DFT results

KSmS2 (space group #166) | r2SCAN+rVV10 | volume 27 Å³/atom [observed: volume 26.78 Å³/atom (293 K, diffraction)]
Si2SeS3 (space group P21) | r2SCANh | volume 23 Å³/atom
LiLaGe2 (space group #62) | DFT (PBE) | volume 22 Å³/atom [observed: volume 21.35 Å³/atom (200 K, diffraction)]
TaNF (space group #187) | r2SCAN meta-GGA | volume 12 Å³/atom
Rh3TeBr7 (space group #156) | r2SCAN+rVV10 | volume 26 Å³/atom
NaMnIO6 (space group #149) | r2SCAN meta-GGA | volume 12 Å³/atom
Ni6GaSi2 (space group #189) | r2SCAN meta-GGA | volume 11 Å³/atom
scheelite-type potassium perrhenate | r2SCAN+rVV10 | volume 16 Å³/atom [observed: volume 16.92 Å³/atom (diffraction)]
TaIr2 (space group P63/mmc) | r2SCAN meta-GGA | volume 15 Å³/atom
sodium hydrosulfide (space group #129) | DFT (PBE) | volume 22 Å³/atom
potassium perchlorate (space group #63) | DFT (PBE) | volume 19 Å³/atom [observed: KClO4 (Pnma): volume 14.80 Å³/atom (120 K, diffraction)]
LiMg4B3N6 (space group Im-3m) | DFT (PBE) | volume 11 Å³/atom
Sr2C3ON4(CO3) (space group P1) | r2SCAN+rVV10 | volume 12 Å³/atom
Zr2Se3Br (space group #164) | r2SCAN+rVV10 | volume 25 Å³/atom
Ag2PdBr6 (space group #163) | r2SCAN+rVV10 | volume 26 Å³/atom
baddeleyite-type niobium oxynitride | r2SCAN+rVV10 | volume 11 Å³/atom [observed: volume 10.65 Å³/atom (diffraction)]